Computed values

silver gold gallium sulfide (AgAuGa$_2$S$_8$) (P$\bar{1}$)
functional: DFT (r2SCAN)
ΔE$_f$: -0.21 eV atom⁻¹

cesium nickel bromide (Cs$_2$NiBr$_5$) (P4/mmm)
functional: WC
remark: doubtful: it includes the strain energy of another functional's geometry
ΔE$_f$: -1.22 eV atom⁻¹

magnesium cadmium zinc oxide (MgCd$_2$ZnO$_4$) (Pmm2)
functional: rev-vdW-DF2
ΔE$_f$: -1.33 eV atom⁻¹

TiWS3Se (R3m)
functional: DFT (LDA)
remark: doubtful: it includes the strain energy of another functional's geometry
ΔE$_f$: -1.09 eV atom⁻¹

gold silicide (Au$_3$Si) (Pm$\bar{3}$m)
functional: rev-vdW-DF2
ΔE$_f$: 0.18 eV atom⁻¹

LiAg$_2$PCl$_6$ (R3)
functional: PET-MAD-S 1.6 (machine-learned potential)
ΔE$_f$: -0.94 eV atom⁻¹

Sc$_2$Ir$_2$Zn intermetallic (Immm)
functional: PET-OMat-S (machine-learned potential)
ΔE$_f$: -0.79 eV atom⁻¹

La₂ScAlSe₆ (Fm-3m)
functional: DFT (PBEsol)
ΔE$_f$: -1.35 eV atom⁻¹

PbZn$_3$Se$_2$Te$_2$ (Pmm2)
functional: PET-OMat-S+D3(BJ) (machine-learned potential)
ΔE$_f$: -0.39 eV atom⁻¹

Ba2AgTl4Al3 (P-4m2)
functional: DFT (PBEsol)
ΔE$_f$: -0.22 eV atom⁻¹

NiSn$_8$ intermetallic (P$\bar{6}$2m)
functional: DFT (PBEsol)
ΔE$_f$: -0.07 eV atom⁻¹

magnesium thallium phosphide (MgTl$_2$P$_2$) (P6$_3$/mmc)
functional: r²SCAN+rVV10
ΔE$_f$: -0.10 eV atom⁻¹

C$_{16}$H$_{22}$Br$_6$F$_2$N$_2$Pb (P$\bar{1}$)
functional: SevenNet-l3i5+D3(BJ) (machine-learned potential)
ΔE$_f$: -0.35 eV atom⁻¹

Rb$_3$SbBr$_6$ (Fm$\bar{3}$m)
functional: DFT (LDA)
remark: doubtful: it includes the strain energy of another functional's geometry
ΔE$_f$: -1.47 eV atom⁻¹

LuYAl₆ (P4/mmm)
functional: DFT (PBEsol)
ΔE$_f$: -0.44 eV atom⁻¹

HfSeCl$_2$ (R3m)
functional: DFT (PBEsol)
ΔE$_f$: -1.09 eV atom⁻¹

W$_5$Ta$_4$Co intermetallic (P4/mmm)
functional: PET-OMat-S (machine-learned potential)
ΔE$_f$: 0.01 eV atom⁻¹

Ta$_4$Mo$_3$ intermetallic (I4/mmm)
functional: PET-MAD-S 1.6 (machine-learned potential)
ΔE$_f$: -0.20 eV atom⁻¹

TaSn$_4$S$_6$Se$_4$ (P3m1)
functional: BEEF-vdW
remark: doubtful: it includes the strain energy of another functional's geometry
ΔE$_f$: -0.45 eV atom⁻¹

Co$_4$AuGa$_5$ intermetallic (P4/mmm)
functional: MS-PBEl
remark: doubtful: it includes the strain energy of another functional's geometry
ΔE$_f$: -0.26 eV atom⁻¹

Ca$_2$Pb$_4$Se$_3$S$_3$ (P2/m)
functional: SevenNet-l3i5 (machine-learned potential)
ΔE$_f$: -1.04 eV atom⁻¹

CrCo$_2$ intermetallic (Cm)
functional: DFT (PBEsol)
ΔE$_f$: 0.05 eV atom⁻¹

cesium metaarsenite (P3$_1$21)
functional: hybrid DFT (HSE06)
ΔE$_f$: -1.41 eV atom⁻¹

lutetium phosphate (P4/nbm)
functional: PBEsol+D3
remark: doubtful: it includes the strain energy of another functional's geometry
ΔE$_f$: -3.08 eV atom⁻¹
observed: LuPO4 (I41/amd): formation enthalpy = -1956 kJ/mol, or -3.378 eV/atom (powder, 298.15 K, oxide-melt solution calorimetry)

InGa3Sb2As2 (P3m1)
functional: AM05
ΔE$_f$: -0.15 eV atom⁻¹

SnGe$_{12}$Si$_3$ (Pm)
functional: SCAN
remark: doubtful: it includes the strain energy of another functional's geometry
ΔE$_f$: 0.04 eV atom⁻¹

LaY$_2$RhPd$_2$Ge$_3$ (Amm2)
functional: DFT (r2SCAN)
ΔE$_f$: -0.96 eV atom⁻¹

SrCaIr$_3$Rh intermetallic (R$\bar{3}$m)
functional: SG4
ΔE$_f$: -0.25 eV atom⁻¹

uranium silver silicide (UAgSi) (P6$_3$/mmc)
functional: hybrid DFT (HSE06)
remark: doubtful: it includes the strain energy of another functional's geometry
ΔE$_f$: -0.18 eV atom⁻¹

scandium telluride (ScTe$_2$) (Immm)
functional: DFT (PBEsol)
ΔE$_f$: -1.03 eV atom⁻¹

barium hafnium phosphide (BaHfP$_2$) (R$\bar{3}$m)
functional: RPA@r²SCAN
ΔE$_f$: -1.24 eV atom⁻¹

KSbCl4 (C2/m)
functional: r²SCAN+D3(BJ)
ΔE$_f$: -1.42 eV atom⁻¹